When SrLaO2(O2) [Cm] is calculated with DFT-r2SCAN, the atomic volume is 16.6 Å³ per atom.

When a configurationally random alloy of NixFe1−xCO3 (x = 0.5) [R-3c] is calculated with r2SCAN+U, the atomic volume is 9.4 Å³ per atom.

When the barium gadolinium cobalt oxide BaGdCo2O5 [P4/mmm] is calculated with DFT-r2SCAN, the atomic volume is 12.7 Å³ per atom.

When InBrF [C2/m] is calculated with r2SCAN+rVV10, the atomic volume is 25.4 Å³ per atom.

When a configurationally random alloy of BaxCa1−xF2 (x = 0.257) [Fm-3m] is calculated with DFT-r2SCAN, the atomic volume is 15.0 Å³ per atom.

We ran r2SCAN+rVV10 on a configurationally random alloy of (BixSb1−x)2Te3 (x = 0.7335) [R-3m] and found that its atomic volume is 34.5 Å³ per atom.

When a configurationally random alloy of NixMg1−xWO4 (x = 0.5) [P2/c] is calculated with r2SCAN+U, the atomic volume is 10.8 Å³ per atom.

We ran r2SCAN+U on InCrO3 [Pnma] and found that its atomic volume is 10.5 Å³ per atom.

When the zinc vanadium oxide ZnV3O8 [Iba2] is calculated with r2SCAN+U, the atomic volume is 12.3 Å³ per atom. In the lab, it shows a volume of 12.44 Å³/atom (diffraction).

When Ga3BN4 [Cm] is calculated with DFT-r2SCAN, the atomic volume is 9.9 Å³ per atom.

When the lanthanum vanadium nitride La3V2N6 [I4/mmm] is calculated with DFT-r2SCAN, the atomic volume is 13.8 Å³ per atom. In experiments on it, the volume is 14.01 Å³/atom (diffraction).

When delta-TaN [Fm-3m] is calculated with DFT-r2SCAN, the atomic volume is 10.6 Å³ per atom. Measurements on TaN (P6/mmm) find a volume of 11.31 Å³/atom (diffraction).

We ran DFT-r2SCAN on a configurationally random alloy of CuInxSc1−xO2 (x = 0.233) [R-3m] and found that its atomic volume is 12.9 Å³ per atom.

When sulvanite Cu3NbTe4 [P-43m] is calculated with r2SCAN+rVV10, the atomic volume is 25.8 Å³ per atom.

When Cd2SnSiP4 [I-4] is calculated with DFT-r2SCAN, the atomic volume is 23.3 Å³ per atom.

When a configurationally random alloy of BaMoxNb1−xO3 (x = 0.5) [Pm-3m] is calculated with r2SCAN+U, the atomic volume is 13.9 Å³ per atom.

We ran DFT-r2SCAN on AlVO4 [I-4] and found that its atomic volume is 20.4 Å³ per atom.

We ran r2SCAN+U+rVV10 on CrH2P3O10·2H2O [P2/c] and found that its atomic volume is 10.2 Å³ per atom.

We ran DFT-r2SCAN on a configurationally random alloy of CaAl3.6Ga0.4O7 [C2/c] and found that its atomic volume is 12.5 Å³ per atom.

We ran DFT-r2SCAN on a configurationally random alloy of SrxBa1−xO2 (x = 0.743) [I4/mmm] and found that its atomic volume is 15.0 Å³ per atom.

We ran DFT-r2SCAN on a random alloy of Mg0.25Zn0.75SiP2 [I-42d] and found that its atomic volume is 19.4 Å³ per atom.

We ran r2SCAN+rVV10 on a configurationally random alloy of NbxTa1−xS3 (x = 0.722) [P2_1/m] and found that its atomic volume is 18.8 Å³ per atom.

We ran DFT-r2SCAN on a configurationally random alloy of BaFeIrP2 [I4/mmm] and found that its atomic volume is 19.3 Å³ per atom.

When platinum manganese (MnPt) [P4/mmm] is calculated with DFT-r2SCAN, the atomic volume is 14.7 Å³ per atom. In the lab, it shows a volume of 13.79 Å³/atom (diffraction).

When a configurationally random alloy of LuxBi1−xVO4 (x = 0.625) [I4_1/amd] is calculated with DFT-r2SCAN, the atomic volume is 13.3 Å³ per atom.

We ran r2SCAN+rVV10 on the platinum chromium telluride PtCrTe4 [P2/m] and found that its atomic volume is 25.7 Å³ per atom.

When a configurationally random alloy of (CoxNi1−x)2B (x = 0.25) [I4/mcm] is calculated with DFT-r2SCAN, the atomic volume is 8.6 Å³ per atom.

We ran DFT-r2SCAN on a configurationally random alloy of RhAl1−xMnx (x = 0.25) [Pm-3m] and found that its atomic volume is 13.4 Å³ per atom.

We ran DFT-r2SCAN on Ga4TiO8 [C2/m] and found that its atomic volume is 11.2 Å³ per atom.

When a random alloy of Sc0.5Zr0.5Si [Cmcm] is calculated with DFT-r2SCAN, the atomic volume is 17.8 Å³ per atom.

When a configurationally random alloy of ZrxSc1−xGe2 (x = 0.5) [Cmcm] is calculated with DFT-r2SCAN, the atomic volume is 18.3 Å³ per atom.

When the bismuth indium telluride BiIn3Te2 [I4/mmm] is calculated with r2SCAN+rVV10, the atomic volume is 29.8 Å³ per atom.